Computed values

rhombohedral Zn2STe(11-20) surface in #160, 4.0 Å film
functional: HSE06@PBE
calculated band gap: 3.60 eV
observed: bulk ZnS0.5Te0.5 (alloy): band gap = 2.36 eV

monoclinic TiZrO4 in #14
functional: HSE06
calculated band gap: 3.67 eV
observed: TiZrO4 (alloy, Pbcn): band gap = 3.65 eV (diffuse reflectance at room temperature)

Al4PAs2Sb in R3m, (11-20) surface, 4.1 Å film
functional: HSEsol
calculated band gap: 2.51 eV

rhombohedral MgZnGa3AlO8 in #160
functional: HSE06@PBE
calculated band gap: 4.96 eV

trigonal B3BiAsSb in #156
functional: HSE06
calculated band gap: 1.06 eV

InGaP2 in R-3m, (11-20) surface, 5.7 Å film
functional: LDA
calculated band gap: 0.00 eV
observed: bulk Ga0.5In0.5P (alloy, F-43m): band gap = 1.92 eV (298 K, totally disordered alloy, near 1:1 Ga:In)

monoclinic MgSn5O6 in #8, two-dimensional crystal, 1 layer
functional: r²SCAN+rVV10
calculated band gap: 2.97 eV

monoclinic KRbTa2O6 in #12
functional: PBEsol
calculated band gap: 3.59 eV

HgZn7Se4S4 in Pm
functional: HSE06@PBE
calculated band gap: 1.99 eV

orthorhombic ZnAuGe2(0 1 0) surface in #31, 13.0 Å film
functional: PBEsol
calculated band gap: 0.00 eV

tetragonal SnSiC2 in #122
functional: HSE06@PBE
calculated band gap: 2.09 eV

monoclinic LiMg2Sn(0 1 0) surface in #8, 8.3 Å film
functional: PBEsol
calculated band gap: 0.00 eV

trigonal InSc2N3(11-20) surface in #156, 5.2 Å film
functional: HSE06
calculated band gap: 1.95 eV

CdI2-type nickel(IV) oxide, two-dimensional crystal, 1 layer
functional: HSE03
calculated band gap: 2.73 eV

CdZnO2 in R3m
functional: HSEsol
calculated band gap: 1.31 eV

3R-copper(I) gallium oxide(11-20) surface, 8.9 Å film
functional: PBEsol
calculated band gap: 0.71 eV
observed: bulk CuGaO2 (R-3m): band gap = 2.55 eV (powder, optical absorption)

ScBiO3 in R3c
functional: r²SCANh
calculated band gap: 4.19 eV

rhombohedral aluminium oxide in #148
functional: PBE0@PBE
calculated band gap: 8.47 eV
observed: Al2O3 (phase not stated): band gap = 9.0 eV

triclinic SnSeS in #1, two-dimensional crystal, 1 layer
functional: HSE06@PBE
calculated band gap: 1.78 eV
observed: SnSeS (alloy, P-3m1): band gap = 1.59 eV (nanostructure, diffuse reflectance)

alpha-vanadia(0 1 0) surface in #59, 11.6 Å film
functional: LDA
calculated band gap: 0.71 eV
observed: bulk V2O5 (Pmmn): band gap = 2.2 eV (indirect)

tetragonal lithium metaaluminate in #92
functional: HSE06@PBE
calculated band gap: 6.43 eV

B20 cobalt monosilicide
functional: PBE+D2
calculated band gap: 0.00 eV

α-quartz silicon dioxide(10-10) surface in #152, 10.0 Å film
functional: LDA
calculated band gap: 3.99 eV
observed: bulk SiO2 (quartz, P3121): band gap = 9.0 eV (approximate)

zirconium oxide, thin (100)-oriented layer, about 9 Å thick
functional: HSE06@PBE
calculated band gap: 4.89 eV